* Ga3AlP3As (Cm), +0.8% biaxial strain in the (001) plane: HSE06@PBE theoretical Eg (direct) 2.139 eV
* Zn2HgS3 (zinc mercury sulfide) (P3m1): DFT (PBEsol) crystallographic density Dx 5.584 g/cm³, mean nearest-neighbour distance 2.362 angstrom, unit-cell parameter a 3.889 angstrom, cell length c 19.41 angstrom, average distance from the Zn site to its 4 nearest neighbors 2.348 angstrom
* γ-MoC, at 3 GPa: DFT (PBE) (remark: without LO-TO splitting) highest phonon wavenumber at q = 0 (without LO–TO splitting) 600 1/cm
* ordered Sn0.25Ge0.25Si0.5O2 (Pmmm): DFT (PBE) (remark: doubtful: it includes the strain energy of another functional's geometry) E_form -1.8 eV atom⁻¹
* TiN (titanium nitride) (P63/mmc): MACE-MPA-0 (machine-learned potential) volume 10 Å3/atom; vs measured: TiN (Fm-3m): volume 9.49 Å³/atom (diffraction)
* Ga4C (gallium carbide) (R-3m), +1% equibiaxial strain in (0001): r2SCAN meta-GGA average DOS within approximately ±0.4 eV of the Fermi level 0.221 states/eV per atom, E_strain 1.498 meV atom⁻¹, average in-plane stress (tensile positive) 1.259 GPa
* ordered In0.6Ga0.4P0.8As0.2 (R3m), uniaxial [0001] strain of +0.75%: DFT (PBE) unit-cell parameter a 4.116 angstrom, cell length c 50.91 angstrom, crystallographic density Dx 4.554 g/cm³, mean nearest-neighbour distance 2.477 angstrom, shortest As–X distance (X in the first shell) 2.516 angstrom, longest center-to-vertex distance in the As coordination polyhedron 2.682 angstrom
* La4N3F3 (P2/m), -4.5% biaxial strain in the (001) plane: HSEsol theoretical E_gap 1.6 eV
* W-Mo compound W5Mo2 (C2/m): DFT (PBE) shortest Mo–X distance (X in the first shell) 2.749 angstrom, longest center-to-vertex distance in the Mo coordination polyhedron 2.756 angstrom
* matlockite-type SrFCl, -1.2% equibiaxial strain in (001): r2SCAN meta-GGA electron effective mass m* 0.54 m0
* Al2B3N5 (Cm): DFT (PBEsol) unit-cell parameter a 5.700 angstrom, lattice parameter b 2.662 angstrom, cell length c 11.55 angstrom, crystallographic density Dx 2.964 g/cm³, mean nearest-neighbour distance 1.558 angstrom, lattice angle β of the conventional cell 91.52 degrees
* Tl3BrI2 (P4/mmm): DFT (PBEsol) E_form -0.8 eV atom⁻¹